Calculated properties

Calculations on corundum-type diindium trisulfide with r2SCAN meta-GGA yield a theoretical E_gap of 1.01 eV. Experimentally, In2S3 (I41/amd) has a band gap of 2.12 eV (powder, optical characterisation).
With RPBE, we obtain for Ga1 In2 P3 [P3m1, No. 156] a theoretical E_gap of 0.74 eV.
With BLYP+U, we obtain for Bi1 Cl1 Mn1 S2 [C2/m, No. 12] (ε_biax = +2% in the (001) plane) a theoretical E_gap of 1.47 eV.
Calculations on Cd1 Co1 O2 [Pmmm, No. 47] (under 4.5 GPa) with vdW-DF-C09 yield a theoretical E_gap of 0.00 eV.
Calculations on C5 Si4 Sn1 [R3m, No. 160] (ε_biax = +1.5% in the (0001) plane) with HSE06 hybrid DFT yield a theoretical E_gap of 1.70 eV.
Calculations on Ga2 H3 O9 P3 [P6_3/m, No. 176] with r²SCAN0 yield a theoretical E_gap of 8.32 eV.
With HSE06@PBE, we obtain for In2O3 (diindium trioxide) [Pnma, No. 62] a theoretical E_gap of 1.54 eV. As measured, In2O3 (cubic, Ia-3) has a band gap of 2.8 eV.
With r2SCAN meta-GGA, we obtain for Sn5Ge11 [Pmm2] (+1.5% biaxial strain in the (010) plane, other dimensions held) a theoretical E_gap of 0.00 eV.
Calculations on GaN (gallium mononitride) (under uniaxial strain of +2% in the [0001] direction) with HSE06@PBE yield a theoretical E_gap of 3.01 eV. When unstrained GaN (hexagonal, P63mc) is measured, the band gap is 3.4 eV.
With PBE0@PBE, we obtain for cubic perovskite cesium cadmium trichloride (ε_biax = +1% in the (001) plane) a theoretical E_gap of 3.83 eV. When unstrained CsCdCl3 (P63/mmc) is measured, the optical gap is 4.75 eV (optical absorption).
With GGA-PBEsol, we obtain for O6 Pb2 Sn1 Ti1 [P4/mmm, No. 123] (under 4 GPa) a theoretical E_gap of 1.79 eV.
With r2SCAN meta-GGA, we obtain for O5 Ti1 W1 [I4mm, No. 107] a theoretical E_gap of 1.08 eV.
With HSE06@PBE, we obtain for Cd4 S2 Se1 Te1 [Pm, No. 6] (under 1.5 GPa) a theoretical E_gap of 1.11 eV.
With r2SCAN meta-GGA, we obtain for a sheet of MoS2 a theoretical E_gap of 1.67 eV.
Calculations on 4H-carborundum (under 6 GPa) with HSE06@PBE yield a theoretical E_gap of 3.22 eV. Measurements on SiC (4H, P63mc) at ambient pressure find a band gap of 3.3 eV (indirect).
With r2SCAN meta-GGA, we obtain for Ag1 Hf1 [P4/nmm, No. 129] a theoretical E_gap of 0.00 eV.